Computed values

[r²SCAN+D4] GaHfSe3 (R-3): E_form = -1.08 eV per atom
[r²SCAN+rVV10] Cu3La3Sb4 (R-3m): E_form = -0.86 eV per atom
[r²SCAN] Ta2ScN (I4/mmm): E_form = -1.02 eV per atom
[r²SCAN+rVV10] Zn8B12O25 (Cm): E_form = -2.26 eV per atom
[r²SCAN] Tl4Nb2S11 (C2): E_form = -0.64 eV per atom
[r²SCAN] Cu9O2 (P-4m2): E_form = -0.17 eV per atom
[r²SCAN] Co2Zr6NaCsP4S4 (R-3m): E_form = -1.43 eV per atom
[r²SCAN+rVV10] CaAl2Si2-type Cd2BaAs2: E_form = -0.80 eV per atom
[r²SCAN] ZnNiSi (F-43m): E_form = -0.21 eV per atom
[r²SCAN+rVV10] TaVO4 (P21212): E_form = -2.96 eV per atom
[r²SCAN] ReIr2O6 (P42/mnm): E_form = -1.18 eV per atom
[HSE06] CdMg15O16 (Im-3m): E_form = -2.66 eV per atom
[r²SCAN] HT-lithium cobaltate: E_form = -1.75 eV per atom [measured: formation enthalpy -679.6 kJ/mol (powder, 300 K)]
[vdW-DF3-opt2] 3R-niobium(IV) sulfide (R3m): E_form = -1.14 eV per atom [measured: NbS2 (phase not stated): formation enthalpy -1.23 eV/atom (298.15 K)]
[r²SCAN] AlNi6Nb (Fm-3m): E_form = -0.33 eV per atom
[r²SCAN] LaCo2Al3 (P6/mmm): E_form = -0.36 eV per atom
[r²SCAN] Er3Ru2GaGe2 (Cmcm): E_form = -0.76 eV per atom
[r²SCAN] Ti2Na2Ge2O (I4/mmm): E_form = -1.03 eV per atom
[HSE06+D3] Pb2SnO4 (Pbam): E_form = -1.39 eV per atom
[r²SCAN] GaIn3S6 (I41/amd): E_form = -0.76 eV per atom
[r²SCAN] K2BiPaO6 (P4/mmm): E_form = -2.34 eV per atom
[HSE06] Sr7PbO8 (Fm-3m): E_form = -2.53 eV per atom
[r²SCAN+rVV10] Cd9Te7Se2 (F222): E_form = -0.56 eV per atom
[r²SCAN+D4] Ta3S (P4/nmm): E_form = -0.53 eV per atom